Simulation summary

B4SbAsP2 (space group Pm) by HSE06 → theoretical min. direct gap 1.275 eV, hole effective mass (harmonic mean over directions) 0.323 m0
CuAlF4 (space group P-43m), at 6 GPa by B3LYP → theoretical min. direct gap 2.723 eV
trigonal Zr3Si5C8 (space group P3m1, trigonal) by r2SCAN → theoretical min. direct gap 1.081 eV
trigonal Hf2SnSSe5 (space group P3m1, trigonal) by GW (G0W0 from HSE06) → theoretical min. direct gap 1.992 eV
r-BN (space group R3m, rhombohedral), +3% shear deformation between [1-100] and [11-20] by SCAN → theoretical min. direct gap 5.287 eV [observed: BN (hexagonal (layered), P63/mmc): smallest direct gap = 6.42 eV (film, 300 K, photocurrent excitation spectroscopy)]
tetragonal BaZrO3 (space group I4/mcm, tetragonal), +4.5% shear deformation between [100] and [001] by WC → theoretical min. direct gap 2.975 eV [observed: unstrained BaZrO3 (cubic perovskite, Pm-3m): smallest direct gap = 4.89 eV (UV-visible transmittance)]
trigonal K2Ta2Se3S (space group P3m1, trigonal) by HSE06 → theoretical min. direct gap 1.323 eV
trigonal BaAgAlF6 (space group P312, trigonal), external pressure of 3 GPa by HSEsol → theoretical min. direct gap 4.989 eV, median energy of optical transitions 16.56 eV